| crystal | symmetry | case | method | remark | result | experiment |
|---|---|---|---|---|---|---|
| SnGe2Si3N8 | C2 | (001) biaxial strain, ε = +2% | revPBE+D3(BJ) | - | theoretical E_gap 2.2 eV | - |
| ZrC (zirconium carbide) | P6_3/mmc | initial space group P63/mmc | PET-OMat-S (machine-learned potential) | - | V/N 13 Å^3/atom | ZrC (Fm-3m): volume = 12.98 Å³/atom (298 K, diffraction) |
| Mn2NiCo | C2/m | at 7.5 GPa | GGA-PBEsol | - | DOS within ~0.2 eV of E_F 1.531 states/eV per atom; average Fermi velocity 2.589 10⁵ m/s | - |
| Sc5InN6 | Cmmm | - | GGA-PBEsol | - | ΔE_f -1.7 eV/atom | - |
| Ga2CS | P3m1 | (0001) biaxial strain, ε = +1% | PET-OMAD-S (machine-learned potential) | - | lowest optical-branch frequency at the BZ center (negative for an imaginary mode) 105.3 cm^-1 | - |
| Hf3GeO8 | P-4m2 | - | GW (G₀W₀@PBE) | - | theoretical direct gap E_g,dir 2.451 eV | - |
| FeOCl-type titanium nitride bromide | - | under biaxial strain of +1.5% in the (001) plane, other dimensions fixed | PET-OMAD-S+D3(BJ) (machine-learned potential) | without LO-TO splitting | highest-frequency Γ mode without LO–TO splitting 605 cm^-1 | - |
| OsSbSe | P2_1/c | (001) biaxial strain, ε = +2.4% | GGA-PBEsol | - | first-shell Se bond distance (max.) 2.793 Å; out-of-plane strain ε_⊥ for the (001) orientation -1.214 % | - |
| Al3B2P2As3 | R3m | under biaxial strain of -3% in the (11-20) plane, other dimensions fixed | GGA-PBE | - | electron effective mass 0.39 m0 | - |
| Sn2HfZrO6 | R3m | - | SevenNet-0 (machine-learned potential) | without LO-TO splitting | highest-frequency Γ mode without LO–TO splitting 727 cm^-1 | - |
| CaSc2HfO6 | R32 | - | GGA-PBEsol | - | theoretical E_gap 2.9 eV | - |
| Al2SeS | P3m1 | +3% biaxial strain in the (0001) plane | HSE06@PBE | - | theoretical E_gap 1.8 eV | - |
| InSc3O6 | R3 | - | LAK | - | theoretical E_gap 4.6 eV | - |
| WN (tungsten mononitride) | P6_3/mmc | - | GGA-PBEsol | - | density 16.48 g/cc; mean NN distance 2.177 Å; unit-cell edge length a 2.827 Å; unit cell dimension c 5.760 Å; average distance from the W site to its 6 nearest neighbors 2.177 Å | WN (hexagonal, P-6m2): density = 15940 kg/m³ |
| YNi2Ge2 | I4/mmm | - | GGA-PBEsol | - | DOS within ~0.2 eV of E_F 0.650 states/eV per atom; direction-averaged Drude plasma frequency 4.827 eV; basal-plane Drude plasma energy ħω_p 4.331 eV; free-carrier plasma energy in the c direction 5.691 eV; orientation-averaged ρλ product 11.15 10⁻¹⁶ Ω m²; in-plane ρλ product 12.51 10⁻¹⁶ Ω m² | - |
| Sr2PtO2S2 | Imm2 | - | vdW-DF-C09 | - | V/N 19 Å^3/atom | - |